Computed values

DFT-r2SCAN predicts that orthorhombic GdIr [Cmcm] has a shear modulus of elasticity of 35 GPa and a Young's modulus E of 96 GPa.
r²SCAN+rVV10 gives monoclinic Bi2In4Se9 [P21/m] a shear modulus of elasticity of 17 GPa and a Young's modulus E of 42 GPa.
DFT-r2SCAN predicts that Cu2GeTe2S [Imm2] has a shear modulus of elasticity of 26 GPa and a Young's modulus E of 69 GPa.
DFT-r2SCAN predicts that monoclinic MgNb18Ga11 [C2] has a shear modulus of elasticity of 102 GPa and a Young's modulus E of 255 GPa.
DFT-r2SCAN predicts that monoclinic HfTi4N6 [C2/m] has a shear modulus of elasticity of 169 GPa and a Young's modulus E of 410 GPa.
DFT-r2SCAN gives AgGaTeSe [I212121] a shear modulus of elasticity of 17 GPa and a Young's modulus E of 46 GPa.
DFT-r2SCAN predicts that CaF2-type platinum dialuminide has a shear modulus of elasticity of 44 GPa and a Young's modulus E of 121 GPa.
r²SCAN+rVV10 gives anti-bixbyite calcium nitride a shear modulus of elasticity of 36 GPa and a Young's modulus E of 93 GPa.
DFT-r2SCAN predicts that SrNi4As2 [P42/mnm] has a shear modulus of elasticity of 59 GPa and a Young's modulus E of 153 GPa.
DFT-PBEsol predicts that La4Au [I4/m] has a shear modulus of elasticity of 17 GPa and a Young's modulus E of 43 GPa.
r²SCAN+U gives monoclinic CuV5O12 [C2] a shear modulus of elasticity of 33 GPa and a Young's modulus E of 86 GPa.
DFT-r2SCAN gives orthorhombic Ho2Co2Ga [Immm] a shear modulus of elasticity of 36 GPa and a Young's modulus E of 96 GPa.
DFT-r2SCAN gives KTi3NbO9 [Pmn21] a shear modulus of elasticity of 49 GPa and a Young's modulus E of 132 GPa.
DFT-r2SCAN predicts that orthorhombic ZnGaAlO4 [Imma] has a shear modulus of elasticity of 98 GPa and a Young's modulus E of 253 GPa.
DFT-r2SCAN gives cubic Sc11Ru4 [Fm-3m] a shear modulus of elasticity of 24 GPa and a Young's modulus E of 66 GPa.
r²SCAN+rVV10 predicts that monoclinic RbBaVS4 [P21/m] has a shear modulus of elasticity of 11 GPa and a Young's modulus E of 27 GPa.
DFT-r2SCAN predicts that orthorhombic Pr2Pt5Cu5 [Pmmm] has a shear modulus of elasticity of 68 GPa and a Young's modulus E of 179 GPa.
r²SCAN+rVV10 gives Ge3Te4 [P212121] a shear modulus of elasticity of 13 GPa and a Young's modulus E of 35 GPa.
Measurements on SiO2 (P3221) find a shear modulus of 44.1 GPa (single crystal, Hill average of measured single-crystal constants) and a Young's modulus of 76 GPa (quartz, single crystal, whisker, tensile along whisker axis). r²SCAN+U gives α-quartz SiO2 [P3221] a shear modulus of elasticity of 44 GPa and a Young's modulus E of 96 GPa.
r²SCAN+rVV10 gives tetragonal Sc2Au2Sn [P4/mbm] a shear modulus of elasticity of 48 GPa and a Young's modulus E of 125 GPa.
DFT-r2SCAN predicts that Ag8In8NTe15 [C2] has a shear modulus of elasticity of 12 GPa and a Young's modulus E of 33 GPa.
DFT-r2SCAN gives orthorhombic Y2RhSi [Amm2] a shear modulus of elasticity of 29 GPa and a Young's modulus E of 79 GPa.
DFT-r2SCAN predicts that orthorhombic Cd2SiAs4 [Pnma] has a shear modulus of elasticity of 23 GPa and a Young's modulus E of 60 GPa.
r²SCAN+rVV10 predicts that Hf3Ni4As4 [Pm] has a shear modulus of elasticity of 73 GPa and a Young's modulus E of 189 GPa.
r²SCAN+rVV10 gives orthorhombic La2AlGe2 [Immm] a shear modulus of elasticity of 45 GPa and a Young's modulus E of 112 GPa.
DFT-r2SCAN gives Mg8Pb [I4/mmm] a shear modulus of elasticity of 20 GPa and a Young's modulus E of 52 GPa.
r²SCAN+rVV10 predicts that monoclinic RbHgI3 [P21/c] has a shear modulus of elasticity of 5 GPa and a Young's modulus E of 12 GPa.
DFT-r2SCAN predicts that rhombohedral DyHfN2 [R-3m] has a shear modulus of elasticity of 167 GPa and a Young's modulus E of 402 GPa.
DFT-r2SCAN gives tetragonal Ti5CoSb2 [I4/mcm] a shear modulus of elasticity of 57 GPa and a Young's modulus E of 148 GPa.
DFT-r2SCAN predicts that orthorhombic GeSiO4 [Cmmm] has a shear modulus of elasticity of 183 GPa and a Young's modulus E of 452 GPa.
DFT-r2SCAN predicts that rhombohedral In6Al7 [R-3m] has a shear modulus of elasticity of 11 GPa and a Young's modulus E of 32 GPa.
r²SCAN+U gives triclinic Fe9Ti3O16 [P-1] a shear modulus of elasticity of 55 GPa and a Young's modulus E of 150 GPa.